DFT results

Formula, Symmetry, Case, Method, Remark, Result, observed
AgGaMg2S4, No. 121, -, DFT-r2SCAN, -, modulus of rigidity (G) 21 GPa; Young's modulus 57 GPa, -
layered perovskite strontium orthotitanate, -, -, r2SCAN+U, -, calculated band gap E_g 2.60 eV, "band gap 3.5 eV (powder, UV-Vis against BaSO4)"
Hf6O35Sr24Te, No. 1, "gap: HSE06, wavelength: 589, thickness: 500", "r2SCAN with independent particles and HSE06's gap, at 589 nm", -, refractive index at 589 nm (for photon energies below the direct gap) 1.97; Δn at 589 nm (for hν < direct E_g) 0.047, -
Cu3Nb2O8, P-1, -, r2SCAN+rVV10, -, magnetic moment per atom 0.00 Bohr magnetons per atom, -
orthorhombic manganese phosphide, No. 62, -, DFT-r2SCAN, -, magnetic moment per atom 0.00 Bohr magnetons per atom, "saturation moment per atom 0.65 μB (single crystal, 0 K)"
FeCoNi3, P4/mmm, -, DFT-r2SCAN, -, enthalpy of formation -0.09 eV per atom, -
Co2AlSn2, P-3m1, -, DFT-r2SCAN, -, theoretical density 8.04 g cm⁻³; ΔE vs. competing phases 161 meV atom⁻¹; E_coh per atom 3.94 eV per atom; density of states at the Fermi level 0.32 per eV per atom, -
orthoferrite SmFeO3, No. 62, -, r2SCAN+U, 4f moments left out, maximum atomic magnetic moment μ_max 3.93 μB; saturation magnetization 0.00 T; energy of the lowest non-ferromagnetic order relative to the ferromagnetic state -218 meV per magnetic atom, "saturation magnetisation 0.00842 T (orthoferrite (perovskite), 298 K, weak net moment of canted antiferromagnet)"
Cr7Nb6, No. 166, "(10-11) surface plane, NM calculation", DFT-PBEsol, -, E_vac − E_F 4.01 eV, -
Mg2Rh4GaGe, P4/mmm, -, DFT-r2SCAN, -, theoretical density 9.04 g cm⁻³; ΔE vs. competing phases -15 meV atom⁻¹; E_coh per atom 4.70 eV per atom; density of states at the Fermi level 0.19 per eV per atom, -
SrPdF4, I4/mcm, -, r2SCAN+rVV10, -, enthalpy of formation -2.86 eV per atom, -
CuInMgTe3, No. 8, -, r2SCAN+rVV10, no self-trapped carrier was found, self-trapped hole (STH) binding energy 0.00 eV, -
CdIn4SSb4, No. 160, -, "the study of doping limits (r2SCAN+rVV10, against HSE06's band edges)", -, CBM energy minus n-type Fermi-level pinning energy -0.17 eV; p-type pinning energy relative to the VBM -0.33 eV, -
Nb6RuZn, Pm-3, (312) surface, DFT-r2SCAN, -, specific surface energy 2.60 J/m^2, -
Bi4CsK4, No. 12, -, r2SCAN+rVV10, -, modulus of rigidity (G) 7 GPa; Young's modulus 19 GPa, -
Y2Si2O7, P21/c, -, DFT-r2SCAN, -, theoretical density 4.01 g cm⁻³; ΔE vs. competing phases 15 meV atom⁻¹; E_coh per atom 6.90 eV per atom, Y2Si2O7 (phase not stated): density 4.06 g/cm³